Calculated properties

formula; space group; system; functional; remark; result; experiment
Li2TaNbO6; R-3; (11-20) facet, slab thickness = 10.3 Å; DFT (LDA); -; VBM depth below vacuum 7.31 eV; -
HfZr2N3; P-3m1; (10-10) facet, slab thickness = 5.5 Å; DFT (PBEsol); -; "avg. NN distance rNN 2.072 Å; separation of the film's two opposite outermost atomic planes 4.226 Å; shortest interatomic distance 2.025 Å"; -
W2MoSi6; C222; -; DFT (PBE); doubtful: it includes the strain energy of another functional's geometry; formation energy from the elements -0.31 eV atom⁻¹; -
InGaAl2N4; Cm; (010) facet, slab thickness = 8.1 Å; DFT (PBE); -; E_surf 1.64 J m-2; -
FeNi6In; P4/mmm; Co atom occupying a Ni lattice site (next to 4 In and 8 Ni), x_Co = 4.17%; DFT (PBEsol); -; "average DOS within approximately ±0.4 eV of the Fermi level 0.888 states/eV per atom; spin polarization near the Fermi level -38.67 %; net μ_spin per cell 21.86 Bohr magnetons; maximum local spin moment 2.754 Bohr magnetons"; -
ZnGeAs2; R3m; (11-20) facet, slab thickness = 8.0 Å; PET-MAD-S 1.6 (machine-learned potential); -; E_surf 0.64 J m-2; -
Ga2Al3As3Sb2; R3m; (11-20) surface, 8.3 Å film; PET-OMat-S (machine-learned potential); -; E_surf 0.51 J m-2; -
Cr2MoS6; C2/m; 2D slab, layer count 1; PBE+D3(BJ); -; "avg. NN distance rNN 2.280 Å; thickness between the outermost atoms 3.256 Å; lattice constant a 3.080 Å; b 16.28 Å"; -
Al2Se3; Cc; (010) surface, 13.4 Å film; PBEsol+D3; -; VBM depth below vacuum 5.92 eV; -
BN; Fmm2; 2D slab, 3-layer stack; DFT (LDA); -; cleavage energy 0.32 J m-2; -
Ni3Sn4; C2/m; -; PET-OMat-S (machine-learned potential); -; volume per atom 18.2 Å^3/atom; volume 17.86 Å³/atom (diffraction)
CrB-type SrSi; -; (001) facet, slab thickness = 12.1 Å; DFT (PBEsol); -; electron work function 2.90 eV; -